Formula; Space group; Case; Functional; Remark; Result; experimental value
trigonal InGaNAs; P3m1; -; DFT-r2SCAN; -; formation energy 0.13 eV/atom; -
Ba3SeTe2; P-6m2; -; rev-vdW-DF2; -; "hole mass (harmonic mean over directions) 0.391 m_e; shear modulus (Hill average) 18.02 GPa; Young's modulus (Hill average) 45.72 GPa; elastic constant C11 51.41 GPa; elastic constant C12 22.69 GPa"; -
tetragonal NbNi9Al2; P4/mmm; +1.5% axial strain in the [100] direction; PET-MAD-S 1.6 (machine-learned potential); -; volume 11.4 Å³/atom; -
BaTi2HfO6; P4/mmm; -; rSCAN; -; density of states within about 0.2 eV of the Fermi level 0.462 states/eV per atom; -
orthorhombic Ca2ZrTiO6; Pmm2; -; DFT-PBE; doubtful; mean electron effective mass 1.03 m_e; -
simple cubic elemental bismuth; -; Pm-3m starting model; DFT-r2SCAN; -; volume 34.5 Å³/atom; Bi (R-3m): volume 35.38 Å³/atom (diffraction)
orthorhombic Zr2SiGeO8; Imm2; -; SevenNet-0+D3(BJ) (machine-learned potential); -; formation energy -2.70 eV/atom; -
trigonal HfZrS3Se; P3m1; ε_biax = +2.4% in the (0001) plane; PBE+D3(BJ); -; "energy relative to the unstrained cell 11.82 meV/atom; mean in-plane stress, positive in tension 3.474 GPa"; -